compound  space group  case  theory  remark  result  measured
CoNi₃Cu₈  Pm3̄m  (110) plane strained biaxially by -2.4%  SevenNet-l3i5 (machine-learned potential)  -  energy relative to the unstrained structure 3.662 meV per atom; average in-plane normal stress (+ tensile, − compressive) -2.429 GPa  -
BiSbAs₂O₁₀  P1̄  (100) plane strained biaxially by -1%  GGA-PBE  -  distance from Bi to its farthest first-shell neighbor 2.179 angstrom; out-of-plane strain ε⊥ for the (100) orientation 0.508 %  -
WTi₃Si₄  Pmm2  at 2 GPa  PET-OMat-S (machine-learned potential)  -  volume 14.7 A^3/atom  -
face-centered cubic platinum  -  -  LAK  -  near-Fermi-level density of states (DOS, window half-width ≈ 0.2 eV) 1.852 states/eV per atom; mean Fermi velocity ⟨vF⟩ 4.066 10⁵ m/s; G_Hill 28.04 GPa; Young's modulus (Voigt–Reuss–Hill average) 80.53 GPa; elastic stiffness coefficient c11 245.4 GPa; elastic stiffness coefficient c12 191.8 GPa  shear modulus 64 GPa (approximate, sample dependent), Young's modulus 172 GPa (fcc), C11 347 GPa (fcc), C12 250.7 GPa (cubic, single crystal)
InGa₂N₂As  P3m1  (112̄0) plane strained biaxially by -2%  PET-MAD-S 1.6 (machine-learned potential)  -  energy relative to the unstrained structure 9.233 meV per atom; average in-plane normal stress (+ tensile, − compressive) -4.688 GPa  -
Pb4Mg4S7Se  Cm  -0.5% biaxial strain in the (100) plane  GGA-PBEsol  -  distance from Mg to its farthest first-shell neighbor 2.643 angstrom; out-of-plane strain ε⊥ for the (100) orientation 0.508 %  -
CuSi₃  P6̄m2  -  GGA-PBE  -  volume 13.8 A^3/atom  -
In3GaSe3S  P3m1  -  PET-OMat-S+D3(BJ) (machine-learned potential)  without LO-TO splitting  highest-frequency Γ mode without LO–TO splitting 272 1/cm  -
BaMgSe₂O₇  Ama2  -  r²SCAN  doubtful  directional harmonic mean hole mass ⟨1/mh*⟩⁻¹ 2.003 m₀  -
TaNb3N4  R-3m  at 1.5 GPa  GGA-PBE  -  near-Fermi-level density of states (DOS, window half-width ≈ 0.2 eV) 0.439 states/eV per atom  -
PbVGe₂  P3m1  -  PET-OMat-S (machine-learned potential)  -  formation energy from the elements 0.24 eV per atom  -
TaCu  R3̄m  -  GGA-PBEsol  -  volume 15.1 A^3/atom  -
TiSn3S8  R-3m  +2% uniaxial strain along [1-100]  HSE  -  computed lowest direct bandgap 1.404 eV  -
Pb₃S₂Se  I4/mmm  (001) plane strained biaxially by +2.4%  GGA-PBEsol  -  directional harmonic mean hole mass ⟨1/mh*⟩⁻¹ 0.156 m₀  -
ordered Hf₀.₅Ti₀.₅B  R3̄m  -  GGA-PBE  -  formation energy from the elements -0.35 eV per atom  -
CsScSeTe  Pmm2  -  GGA-PBEsol  -  volume 42.8 A^3/atom  -
tin diiodide  -  two-dimensional structure  GGA-PBE  -  ionization energy 6.00 eV  -
Mg₂InAl₃O₈  Cm  (100) plane strained biaxially by -2.4%  PET-OMAD-S+D3(BJ) (machine-learned potential)  -  energy relative to the unstrained structure 13.56 meV per atom; average in-plane normal stress (+ tensile, − compressive) -9.248 GPa  -
GeSb₂Se₄  R3m  -  GGA-PBEsol  doubtful: it includes the strain energy of another functional's geometry  formation energy from the elements -0.27 eV per atom  -
ordered W₀.₅Mo₀.₅O₃  -  two-dimensional structure, both in-plane lattice constants changed by -2%  r²SCAN  -  ⟨dNN⟩ 1.773 angstrom; vertical height h between the lowest and highest atoms 6.496 angstrom; smallest first-neighbour distance of molybdenum 1.669 angstrom; distance from Mo to its farthest first-shell neighbor 2.022 angstrom  -
Ti₅Ge₃  P6₃/mcm  -  GGA-PBEsol  -  volume 15.7 A^3/atom  volume 16.06 Å³/atom (diffraction)
W₂MoO₉  Cmmm  (100) plane strained biaxially by -0.8%  GGA-PBE  -  volume 15.1 A^3/atom  -
Ni₃Ga₄B₃O₁₅  P1  -  r²SCAN  -  total magnetic moment per atom 0.12 Bohr magnetons per atom  -
Ba₃TiO₅  I4/mcm  at 8 GPa  PET-OMAD-S (machine-learned potential)  -  volume 15.8 A^3/atom  -